Computed values

LaYTe2F2 (P2/m) by PET-MAD-S 1.6 (machine-learned potential) (remark: doubtful: the cell and its end members may not have kept one structure) → energy of mixing from LaTeF and YTeF in the R-3m structure 12.60 meV/atom
SrMgPtGe2 (I-4m2) by r2SCAN meta-GGA → computed band gap 0.00 eV
TiRhAl2 (P4mm), in the unit cell of TiAgAl2 by LAK → computed band gap 0.00 eV
Bi4S4ICl3 (P3m1) by SOGGA → mean electronic relative permittivity 7.530, long-wavelength refractive index (mean over directions) 2.744
Pb2CdI6 (P-31m), (0001) plane strained biaxially by -1.5% by HSE06+D3 → volume 41.5 Å³/atom
RbLi2Bi (R-3m) by PBEsol+D3(BJ) (remark: doubtful: the gap is so narrow that the bands may be inverted) → hole mass (harmonic mean over directions) 0.165 m_e
Ga2AlP2Bi (I-4m2) by r2SCAN meta-GGA → density 5.109 g/cm³, mean distance to the nearest neighbour 2.450 Å, lattice constant a 4.063 Å, lattice constant c 17.23 Å, mean distance from the Bi site to its 4 nearest neighbours 2.655 Å
V2CN (P3m1), on the lattice of Ta2CN by PBEsol+DMFT → largest lasting moment of a d shell in the paramagnet 1.275 μB, largest instantaneous moment of a d shell 2.095 μB, mass enhancement of the quasiparticles 2.315
MgGa2GeN4 (I-42m) by DFT (PBEsol) → elastic constant C13 143.0 GPa, elastic constant C33 229.1 GPa, elastic constant C44 142.8 GPa, Poisson's ratio (Hill average) 0.271, longitudinal speed of sound in a polycrystal 7.542 km/s, transverse speed of sound in a polycrystal 4.224 km/s
zinc-blende GaP (F-43m) by DFT (PBEsol) → volume 20.1 Å³/atom; vs experiment: volume = 20.24 Å³/atom (diffraction)
Cd2Mg2STe2Se (Amm2) by MS0 → computed smallest direct gap 1.579 eV
Ge2Si3 (Cm) by DFT (PBEsol) (remark: without LO-TO splitting) → top optical phonon 488 cm-1
Hf2PtS6 (P-3m1), uniaxial [11-20] strain of -1% by r2SCAN+D3(BJ) → computed band gap 0.98 eV
NaTl2TaO4 (Cm) by SevenNet-l3i5 (machine-learned potential) → shear modulus (Hill average) 10.98 GPa, Young's modulus (Hill average) 28.94 GPa, Poisson's ratio (Hill average) 0.318, longitudinal speed of sound in a polycrystal 2.438 km/s, transverse speed of sound in a polycrystal 1.260 km/s, elastic Debye temperature 153.9 K
Hf2O (P-3m1), on the lattice of Ti2O by DFT (PBEsol) → density of states within about 0.2 eV of the Fermi level 0.225 states/eV per atom, mean Fermi velocity 6.289 10⁵ m/s
RbLi2VO4 (I-42m) by LMBJ → hole mass (harmonic mean over directions) 2.671 m_e
AuGaS2 (I-42d) by HSE06 hybrid DFT → density 6.451 g/cm³, mean distance to the nearest neighbour 2.352 Å, lattice constant a 5.656 Å, lattice constant c 10.65 Å, mean distance from the Au site to its 4 nearest neighbours 2.516 Å
Hf3TiO8 (C2/m), (001) plane strained biaxially by -0.8% by r2SCAN meta-GGA → lowest optical phonon at the zone centre (negative if imaginary) 74.58 cm⁻¹, mean electronic relative permittivity 4.948, long-wavelength refractive index (mean over directions) 2.224
WC-type niobium(III) nitride by rev-vdW-DF2 → density of states within about 0.4 eV of the Fermi level 0.158 states/eV per atom
ZnSbTe (Pmn21) by N12 → volume 25.4 Å³/atom
tetragonal SrHfO3 (I4/mcm), -0.75% biaxial strain in the (110) plane by LC-ωPBE → computed band gap 11.25 eV; vs experiment: unstrained SrHfO3 (cubic perovskite, Pm-3m): band gap = 6.1 eV
In3Al2P5 (I-4m2) by r2SCAN meta-GGA (remark: without LO-TO splitting) → top optical phonon 430 cm-1
SnSiO4 (P2221) by vdW-DF3-opt1 (remark: doubtful) → hole mass (harmonic mean over directions) 3.428 m_e
Cd2Zn4S3Te3 (P3m1) by PET-OMAD-S (machine-learned potential) → volume 25.3 Å³/atom